C8H24F6N7NiP (P-1): theory against experiment

Volume
- measured: 9.01 Å³/atom (293 K, diffraction)
- calculated, r²SCAN+rVV10: 8.12 Å³/atom